Simulation summary

[PBEsol] ordered Cd0.5Zn0.5O [P3m1, #156] (remark: without LO-TO splitting): highest Γ-point phonon frequency = 536 1/cm
[LDA] MgCuAsBr [P4/mmm, #123]: density of states N(E) averaged over approximately E_F ± 0.2 eV = 0.544 states/eV per atom, avg. Fermi velocity v_F = 4.825 10⁵ m/s
[PBE+D3(BJ)] PbSi4C7 [P-6, #174], under uniaxial strain of -1.5% in the [1-100] direction: total energy per atom referenced to zero strain = 4.556 meV atom⁻¹, uniaxial stress (+ tensile, − compressive) = -7.185 GPa
[PBEsol] fluorite-type CoSi2 [Fm-3m], -1% biaxial strain in the (001) plane: density of states N(E) averaged over approximately E_F ± 0.2 eV = 0.341 states/eV per atom, avg. Fermi velocity v_F = 7.482 10⁵ m/s, total energy per atom referenced to zero strain = 1.781 meV atom⁻¹, average of the two in-plane principal stresses (tension taken as positive) = -2.292 GPa
[SevenNet-0 (machine-learned potential)] molybdenum boride (Mo5B6) [Cmmm, #65]: frequency of the lowest Γ-point optical mode (negative values denote imaginary frequencies) = 45.97 1/cm
[PET-OMat-S (machine-learned potential)] n = 3 Ruddlesden–Popper Sr4Ti3O10, under uniaxial strain of +0.8% in the [100] direction: mean atomic volume = 13.0 Å³/atom
[WC] cubic BaTiO3 [Pm-3m]: mean atomic volume = 12.6 Å³/atom [observed: volume 13.14 Å³/atom (298 K, diffraction)]
[vdW-DF2] gold bismuth oxide (AuBiO2) [P4mm, #99], lattice parameters set to AgBiO2 values: density of states at the Fermi level = 0.184 states/eV per atom, avg. Fermi velocity v_F = 1.924 10⁵ m/s